DFT results

| formula | space group | system | functional | remark | result | measured |
|---|---|---|---|---|---|---|
| Mn₃Fe₃Sn₂N₂ | No. 115 | +0.8% (100) biaxial strain | PET-OMat-S (machine-learned potential) | - | V/N 12.3 Å³ per atom | - |
| Hf₂ZrNbO₈ | No. 38 | +0.75% strain applied along the [100] axis | PBE | - | theoretical energy band gap 0.00 eV | - |
| Mg2ZnO3 | P-3m1 | - | revPBE+U+D4 | - | electron band mass 0.35 m0 | - |
| NiIr | No. 227 | - | MS2 | - | spin polarization around the Fermi energy -13.14 %; largest single-site spin moment (m_max) 0.846 Bohr magnetons | - |
| ordered Ga₀.₅In₀.₂₅Al₀.₂₅P | No. 156 | P3m1 ordered phase, 40% dissimilar pairs | PBEsol | - | V/N 21.5 Å³ per atom | - |
| MoWO₅ | No. 38 | - | PET-OMat-S (machine-learned potential) | without LO-TO splitting | ω_max(Γ) 838 cm-1 | - |
| iron telluride | No. 129 | at the lattice parameters of FeSe | rev-vdW-DF2 | - | mean distance to the closest neighbouring atom 2.508 Å; average Te-site bond length (4 nearest neighbors) 2.508 Å | - |
| TaWS₄ | No. 8 | +3.6% strain applied along the [100] axis | r2SCAN | doubtful: the average over energy may be far from the value at the Fermi level itself, and can even change the other way | D(E) averaged from about 0.4 eV below to about 0.4 eV above EF 0.280 states/eV per atom | - |
| Sr3Mn2O8 | R-3m | - | HSE03 | - | net magnetization 0.31 μB/atom | - |
| Rh | P63/mmc | - | MACE-MPA-0 (machine-learned potential) | without LO-TO splitting | ω_max(Γ) 226 cm-1 | - |
| ordered Na₀.₂₅Li₀.₇₅H | No. 47 | -0.75% (100) biaxial strain | PBEsol | - | V/N 9.4 Å³ per atom | - |
| molybdenum trioxide-II | - | - | LDA | - | V/N 11.8 Å³ per atom | MoO3 (Pnma): volume = 12.69 Å³/atom (diffraction) |
| cadmium indium selenide | No. 111 | +2.25% shear, axes [110] and [001] | LDA | - | elastic strain energy 1.021 meV/atom; shear stress 0.544 GPa | - |
| HfWTiO₆ | No. 44 | - | PBE | - | density ρ 9.123 g cm⁻³; mean distance to the closest neighbouring atom 2.120 Å; length of lattice vector a 3.516 Å; lattice parameter b 4.965 Å; unit-cell parameter c 10.56 Å; average W-site bond length (8 nearest neighbors) 2.128 Å | - |
| NbMoCSi | P3m1 | P3m1 order with 57% unlike pairs | AM05 | - | V/N 12.9 Å³ per atom | - |
| ordered Hf₀.₅Ti₀.₅N | No. 59 | -0.75% (001) biaxial strain | PBE | - | longest center-to-vertex distance in the Hf coordination polyhedron 2.260 Å; out-of-plane strain ε⊥ for the (001) orientation 0.475 % | - |
| BiTiO₃ | No. 221 | at p = 6 GPa | PBEsol | - | D(E) averaged from about 0.2 eV below to about 0.2 eV above EF 0.434 states/eV per atom | - |
| Zr₅CN₄ | No. 87 | - | MACE-MPA-0 (machine-learned potential) | without LO-TO splitting | ω_max(Γ) 510 cm-1 | - |
| ordered In₀.₅GaAl₀.₅O₃ | No. 146 | -2.4% (0001) biaxial strain | SevenNet-0 (machine-learned potential) | - | V/N 10.2 Å³ per atom | - |
| ordered Ga₁.₅Al₀.₅O₃ | No. 146 | -3% (0001) biaxial strain | GFN1-xTB (tight binding) | - | V/N 9.9 Å³ per atom | - |
| Pb₂AlNbO₆ | No. 123 | - | HSE06@PBE | - | theoretical minimum direct band gap 2.373 eV | - |
| ordered Ge₀.₅Si₂.₅N₄ | No. 6 | +1% strain applied along the [100] axis | PBE | - | electron band mass 0.46 m0 | - |
| Mn₂BiCl | No. 156 | at p = 3 GPa | revPBE | - | net magnetization 0.00 μB/atom | - |
| sodium chloride | - | - | PBE+SOC | - | V/N 23.3 Å³ per atom | volume = 22.43 Å³/atom (298 K, diffraction) |
| Au3SnSb | P2/m | - | PBE | - | D(E) averaged from about 0.2 eV below to about 0.2 eV above EF 0.333 states/eV per atom | - |
| ordered W₀.₂₅Mo₀.₇₅S₂ | - | atomically thin sheet, uniaxial Δa/a0 = +4.5%, with a the shortest lattice vector | GLLB-SC | - | theoretical energy band gap 1.76 eV | - |
| beta-CoGa | - | - | PBE | - | V/N 12.0 Å³ per atom | volume = 11.98 Å³/atom (diffraction) |
| NiFeSe₂ | No. 115 | - | r²SCAN+rVV10 | not the ground state | net magnetization 0.85 μB/atom | - |
| VRuNiSi | I-4m2 | at 16 GPa | MACE-MPA-0 (machine-learned potential) | - | V/N 11.8 Å³ per atom | - |
| fluorite magnesium fluoride | - | - | PBE | - | length of lattice vector a 4.985 Å; density ρ 3.341 g cm⁻³; mean distance to the closest neighbouring atom 2.158 Å; shortest F–neighbor distance in the first coordination shell 2.158 Å; longest center-to-vertex distance in the F coordination polyhedron 2.158 Å | MgF2 (P42/mnm): density = 3.18 g/cm³ (Irtran-1) |
| Pb2HfTiO6 | R3m | - | MACE-MPA-0 (machine-learned potential) | - | minimum optical phonon frequency ω_min at the Γ point (imaginary modes negative) -30.85 cm-1 | - |
| SnC₁₁ | No. 187 | - | LDA | - | D(E) averaged from about 0.4 eV below to about 0.4 eV above EF 0.059 states/eV per atom | - |